DFT results

According to HSE06+D3(BJ), rhombohedral germanium(IV) selenide in R-3m, no. 166 (same cell size and shape as HfSe2) (remark: doubtful) has a calculated lowest direct band-gap energy E_dir of 0.682 eV. Experiment gives unstrained GeSe2 (P21/c) a band gap of 2.5 eV (crystalline).

According to GW (G0W0@HSE06), tetragonal CuLa2LiO2S2 in P-4m2, no. 115 ((100) biaxial strain, ε_∥ = +1.6%, ε_⊥ = 0) has a calculated lowest direct band-gap energy E_dir of 3.445 eV.

According to SCAN+rVV10, monoclinic HfMg2O4 in C2/m, no. 12 has a calculated lowest direct band-gap energy E_dir of 4.308 eV.

At the DFT-HSE06 level, tetragonal Zn2MgO3 in I4/mmm, no. 139 ((001) biaxial strain, ε_∥ = +1.6%, ε_⊥ = 0) shows a calculated lowest direct band-gap energy E_dir of 4.136 eV. Experiment gives Zn2MgO3 (alloy, P63mc) a band gap of 3.99 eV (film, optical transmission).

According to GW (G0W0@r²SCAN), tetragonal Zn3Be2S4Se in I-4m2, no. 119 (+2.4% [100]/[001] shear strain) has a calculated lowest direct band-gap energy E_dir of 4.228 eV.

At the HISS level, hexagonal boron monophosphide in P-6m2, no. 187 (ε_[1-100] = -2%, uniaxial) shows a calculated lowest direct band-gap energy E_dir of 1.427 eV. Measurements on BP (F-43m) find a smallest direct gap of 4.25 eV (film, photo- and electroreflectance).

At the DFT-r2SCAN level, cubic Cs3SeO4H in P-43m, no. 215 (remark: doubtful: two programs disagree under PBEsol) shows a calculated lowest direct band-gap energy E_dir of 2.996 eV.

According to SCAN, tetragonal In2SeI4 in I4/mmm, no. 139 has a calculated lowest direct band-gap energy E_dir of 1.401 eV.

At the rVV10 level, rhombohedral ScAs3Se6 in R3m, no. 160 shows a calculated lowest direct band-gap energy E_dir of 0.526 eV.

At the DFT-HSE06 level, half-Heusler GaPtTa (+2% uniaxial deformation along [110], cell otherwise fixed) shows a calculated lowest direct band-gap energy E_dir of 1.548 eV.

According to SCAN0, orthorhombic GaSc2N3 in Pmmm, no. 47 (same cell size and shape as Sc2InN3) has a calculated lowest direct band-gap energy E_dir of 2.554 eV.

According to HSE12, monoclinic MgNaRbO2 in C2/c, no. 15 (pressure: 15 GPa) has a calculated lowest direct band-gap energy E_dir of 5.871 eV.